In2TeSe2 [R3m]
functional: hybrid DFT (HSE06)
calculated band gap: 1.58 eV

Ga<sub>3</sub>AsO<sub>6</sub> [No. 147]
functional: hybrid DFT (HSE06)
calculated band gap: 4.59 eV

CoRh(BO<sub>3</sub>)<sub>2</sub> [No. 148]
functional: GW (G₀W₀@r2SCAN)
calculated band gap: 2.39 eV

CsSn<sub>2</sub>Cl<sub>5</sub> [No. 140]
functional: hybrid DFT (HSE06)
calculated band gap: 3.83 eV

Ho<sub>2</sub>ZnTiO<sub>6</sub> [No. 26]
functional: hybrid DFT (HSE06)
remark: 4f levels left out
calculated band gap: 4.82 eV

Ba<sub>2</sub>TiOF<sub>6</sub> [No. 9]
functional: GW (G₀W₀@r2SCAN)
calculated band gap: 7.16 eV

LiO<sub>2</sub> (lithium superoxide) [No. 139]
functional: hybrid DFT (HSE06)
calculated band gap: 0.91 eV

CuTeSeCl [No. 14]
functional: r2SCAN+rVV10
calculated band gap: 0.97 eV

CaRuBeH6 [P3m1]
functional: hybrid DFT (HSE06)
calculated band gap: 4.11 eV

Na<sub>5</sub>(CN<sub>2</sub>)<sub>2</sub>(N<sub>3</sub>) [No. 139]
functional: hybrid DFT (HSE06)
calculated band gap: 4.07 eV

Ti<sub>2</sub>N<sub>2</sub>IBr [No. 25]
functional: hybrid DFT (HSE06)
calculated band gap: 0.63 eV

AuHgP [No. 216]
functional: hybrid DFT (HSE06)
calculated band gap: 0.00 eV

AlCrO3 [R-3]
functional: hybrid DFT (HSE06)
calculated band gap: 5.34 eV

K3BaHTe2 [I4mm]
functional: hybrid DFT (HSE06)
calculated band gap: 2.69 eV

Ca3S2Br2 [R-3m]
functional: hybrid DFT (HSE06)
calculated band gap: 4.12 eV

Hg<sub>2</sub>GeS<sub>4</sub> [No. 111]
functional: hybrid DFT (HSE06)
calculated band gap: 1.91 eV

lanthanum stannate pyrochlore
functional: DD-r2SCANH with spin-orbit coupling
calculated band gap: 5.46 eV
observed: band gap 4.3 eV (pyrochlore)

CaIn<sub>2</sub>Pb [No. 123]
functional: DFT (r2SCAN)
calculated band gap: 0.00 eV

YPd2Al [Fm-3m]
functional: DFT (PBEsol)
calculated band gap: 0.00 eV

MgSnN<sub>2</sub> (magnesium tin nitride) [No. 122]
functional: an optimally tuned hybrid with spin-orbit coupling
calculated band gap: 2.44 eV
observed: MgSnN2 (alloy, Fm-3m): band gap 2.3 eV

RbMgSb [No. 129]
functional: evGW0
calculated band gap: 2.11 eV

KAuMoO<sub>4</sub> [No. 15]
functional: hybrid DFT (HSE06)
calculated band gap: 3.65 eV

CuScS<sub>2</sub> [No. 156]
functional: DD-r2SCANH with spin-orbit coupling
calculated band gap: 1.77 eV
observed: band gap 1.8 eV (optical absorption)

Ca<sub>2</sub>Mo<sub>3</sub>N<sub>7</sub> [No. 113]
functional: DFT (r2SCAN)
calculated band gap: 0.00 eV